Benchmark for CoAs2O6 (P-31m)

Néel temperature. Calculations give 19 K with r2SCAN+U. In the lab it is 20 K.

Lattice constant c. Calculations give 4.473 Å with r2SCAN. Measurements give 4.5 Å (PbSb2O6 type).

Lattice constant a. Calculations give 4.791 Å with r2SCAN. In the lab it is 4.78 Å (PbSb2O6 type) and 4.777 Å (neutron powder diffraction).